Calculated properties

Within revPBE, a (111) slab of silicon-I (H-terminated 12.6 Å slab) (remark: doubtful: it includes the strain energy of another functional's geometry) is found to have an excess energy per unit surface area vs. the bulk and free H2 molecules of 0.122 J m-2.

Within rigid-ion Morse (force field), SiGeO4 (P63mc, no. 186) (remark: doubtful: the cell and its end members may not have kept one structure) is found to have a ΔE_mix vs. P63/mmc SiO2 and P63/mmc GeO2 of 6.318 meV per atom.

A (10-10) slab of Pb4S3Se (R-3m, no. 166) (3.6 Å slab) was studied in DFT-r2SCAN, where its IP equals 4.58 eV.

Within DFT-PBEsol, the (11-20) surface of VSiC2 (R3m) (4.6 Å film) is found to have a theoretical bandgap of 0.00 eV.

Sn5CGe4 (Imm2, no. 44) was studied in PET-OMat-S (machine-learned potential), where its E_form equals 0.26 eV atom⁻¹.

ScZnInO4 (scandium zinc indium oxide) (R3m, no. 160) was studied in SevenNet-l3i5+D3(BJ) (machine-learned potential), where its volume per atom equals 12.8 Å^3/atom.

Within DFT-PBE, the neutral point defect V_Sb (site 5 of 5) in In2Al3Sb5 (indium aluminum antimonide) (P1, no. 1) (calculated in a cell of 30 atoms) is found to have an average outward relaxation of the first-neighbor shell around the defect of -0.292 Å and a largest host-atom relaxation distance of 1.512 Å.

Within DFT-PBEsol, a (11-20) slab of IrPd2NiSi2 (iridium palladium nickel silicide) (P3m1, no. 156) (5.9 Å slab) is found to have a work function Φ of 4.89 eV.

Within rev-vdW-DF2, a neutral Mo interstitial in WMoSe2Te2 (P-6m2) (24-atom cell) (remark: doubtful: the cells may differ in a second way, such as a distortion that only some of them made, so their differences needn't come from the stated change) is found to have a largest host-atom relaxation distance of 1.275 Å.

Within PW91, Ga5N2PSbAs (Cm) (remark: doubtful) is found to have an average DOS within approximately ±0.4 eV of the Fermi level of 0.090 states/eV per atom.

A (110) slab of α-aluminum (5.7 Å slab) was studied in PBE+D3(BJ), where its work function Φ equals 4.07 eV. In experiments on it, the work function is 4.28 eV (fcc, (110) face).

Within WC, a (100) slab of ZrCuSiAs (P4/nmm, no. 129) (7.3 Å slab) (remark: doubtful: it includes the strain energy of another functional's geometry) is found to have a surface energy per unit area of 1.90 J m-2.

Se substituting for S (site 2 of 4) in ZrSnS4 (P-3m1) (1 in 24) was studied in SevenNet-l3i5+D3(BJ) (machine-learned potential), where its ΔE_sub equals 0.29 eV.

Within DFT-PBEsol, the point defect In_Si (next to 1 Si and 3 Sn) in Si3CSn2 (P3m1, no. 156) (substituted fraction x = 1/12) is found to have an average DOS within approximately ±0.4 eV of the Fermi level of 0.233 states/eV per atom.

A 2D slab of SnSSe (C2/m, no. 12) (2-layer) was studied in rev-vdW-DF2 (remark: doubtful), where its directional harmonic mean hole mass ⟨1/m_h*⟩⁻¹ equals 0.400 m₀.

Within PET-OMat-S (machine-learned potential), intermetallic Ca2PdCd (Amm2, no. 38) is found to have a frequency of the lowest Γ-point optical mode (negative values denote imaginary frequencies) of 74.32 cm-1.